Computed values

ZnVO3(010) (No. 63), 20.3 Å film by PBEsol → electron affinity 4.7 eV
Bi6TeO12 (No. 148), oxygen-site phosphorus (PO) (next to 1 Te), 1 in 24 by r2SCAN → substitution energy 4.8 eV
SrTiIr(100) (No. 129), 6.4 Å film by LDA → work function 2.5 eV
Y3Cu2In3 (P-62m), (10-10) surface, 12.9 Å film by LDA → density of states within about 0.2 eV of the Fermi level 0.834 states/eV per atom
chalcopyrite AgInS2, silver-site zirconium (ZrAg), 1 in 10 by r2SCAN+D3(BJ)-ATM (remark: doubtful: it includes the strain energy of another functional's geometry) → substitution energy 0.0 eV
NbPt (No. 123), niobium-site zirconium (ZrNb), 1 in 16 by HSE06 → substitution energy -0.3 eV
In5NP3As(11-20) (No. 160), 8.1 Å film by PBEsol → surface energy 0.5 J/m2
Ta3Mo2 (No. 139) by LDA → density of states within about 0.4 eV of the Fermi level 0.893 states/eV per atom
Sc8AgGa2 (No. 12) by PBEsol → elastic Debye temperature 246.5 K
Ba4CaZn (P4/mmm), (110) surface, 8.7 Å film by vdW-DF2 → work function 2.8 eV
Rb2Ba3Cu2Sb2S10 (No. 12), neutral antimony-on-sulfur antisite defect (SbS) (next to 1 Cu and 1 S), 38-atom cell by r2SCAN+D3(BJ)-ATM → net spin moment of the cell 1 μB, largest spin moment on one atom 0.218 μB
Au3Al2(100) (No. 62), 11.9 Å film by LDA → density of states within about 0.2 eV of the Fermi level 0.346 states/eV per atom
InSb3S6 (No. 11) by rVV10 → bulk modulus 24 GPa
TiTa(100) (No. 129), 4.9 Å film by r2SCAN+SOC → surface energy 2.1 J/m2
CsCuF3 (No. 127) by PBEsol+D3 → density of states within about 0.2 eV of the Fermi level 0.222 states/eV per atom, spin polarisation near the Fermi level 1.35 %, largest spin moment on one atom 0.074 μB
Ta2BSe2 (No. 166), sheet, 2 layers by HSE06+D3(BJ) (remark: doubtful) → work function 5.3 eV
Pd14InSb (No. 123), neutral indium-on-palladium antisite defect (InPd) (site 4 of 5), 32-atom cell by optPBE-vdW → density of states within about 0.4 eV of the Fermi level 0.957 states/eV per atom
NiCu3 (Pmmn), (001) surface, 12.9 Å film by r2SCAN+rVV10 → work function 4.9 eV
Hf4Ti3C3N4 (No. 160) by PBEsol → formation energy -1.5 eV/atom
SiSn (No. 1), tin-site arsenic (AsSn) (next to 2 Si and 2 Sn), 1 in 16 by PBEsol → density of states within about 0.4 eV of the Fermi level 0.208 states/eV per atom
TiPdNi4 (No. 216) by r2SCAN → density of states within about 0.4 eV of the Fermi level 1.009 states/eV per atom
Ag3AuGeSb3 (No. 123) by vdW-DF-C09 (remark: doubtful: it includes the strain energy of another functional's geometry) → energy of mixing from Au4GeSb3 and Ag4GeSb3 in the Pm-3m structure 0.997 meV/atom
Lu5Tl3 (No. 193), neutral vacant thallium site (VTl), 32-atom cell by WC → density of states within about 0.4 eV of the Fermi level 0.973 states/eV per atom
HfZrVSe6 (R3) by LDA → magnetic moment 0.1 μB/atom
TaV5W4(101) (No. 123), 9.0 Å film by r2SCAN → computed band gap 0.0 eV
Re2SeTe3 (No. 2), sheet, 1 layer by r2SCAN+rVV10 → electron affinity 3.9 eV
V4MoPt5(110) (No. 123), 3.8 Å film by r2SCAN → work function 4.7 eV
NiTeO4(110) (No. 74), 4.3 Å film by r2SCAN (remark: not the ground state) → magnetic moment 0.3 μB/atom
Ba6Os2N6O (No. 148) by HSE06 (remark: doubtful: the cells may be in different spin or electronic states, so their differences needn't come from the stated change) → volume 22 Å³/atom
MnZrO3 (R3c), neutral Zr-on-Mn antisite, 40-atom cell, from the pure elements by PBEsol (remark: doubtful: two programs disagree under PBEsol) → formation energy -1.9 eV
Pt3Cu4 (No. 146), platinum-site zinc (ZnPt), 8.33% Zn by PBEsol → density of states within about 0.4 eV of the Fermi level 0.546 states/eV per atom
InGa4N5 (No. 8) by r2SCAN+D3(BJ)-ATM → computed widest gap near the Fermi level 1.446 eV, computed gap between filled and empty levels 1.446 eV [measured: InGa4N5 (alloy, P63mc): band gap 2.58 eV (film, 51 nm, band-edge photoluminescence peak)]